Computed values

r2SCAN+rVV10 gives PbSnTe$_2$ (P4/mmm) a volume of 33 Å³ per atom. r2SCAN+rVV10 predicts that AlTe (P63/mmc) has a volume of 31 Å³ per atom. DFT (r2SCAN) predicts that Li2Ga7 (R3m) has a volume of 19 Å³ per atom. DFT (r2SCAN) gives Sc$_3$Zr$_2$Sb$_3$ (P6$_3$/mcm) a volume of 23 Å³ per atom. r2SCAN+U gives ferrous pseudobrookite (iron dititanate) a volume of 12 Å³ per atom. When it is measured, the volume is 11.62 Å³/atom (diffraction). DFT (r2SCAN) gives SrZrGeO$_5$ (C2/c) a volume of 14 Å³ per atom. DFT (r2SCAN) predicts that Sr6ScAl(BO3)6 (R-3) has a volume of 12 Å³ per atom. hybrid DFT (HSE06) gives scheelite-type sodium neodymium tungstate (I-4) a volume of 14 Å³ per atom. DFT (r2SCAN) predicts that MgInCrS$_4$ (Imma) has a volume of 21 Å³ per atom. DFT (r2SCAN) predicts that HfTiW4 (F-43m) has a volume of 18 Å³ per atom. DFT (r2SCAN) predicts that CdSbO3 (R3) has a volume of 14 Å³ per atom. r2SCAN+U gives Ba$_3$NiO$_4$ (R-3) a volume of 19 Å³ per atom. DFT (r2SCAN) gives Ti$_4$BN$_2$ (Cmcm) a volume of 11 Å³ per atom. DFT (r2SCAN) predicts that Cu3SbS3 (P212121) has a volume of 19 Å³ per atom. Experimentally, Cu3SbS3 (I-43m) has a volume of 19.51 Å³/atom (diffraction). HSE06+D3 gives HgCdTeS (R3m) a volume of 29 Å³ per atom. DFT (r2SCAN) predicts that Ba$_3$Ru$_2$O$_7$ (I4/mmm) has a volume of 14 Å³ per atom.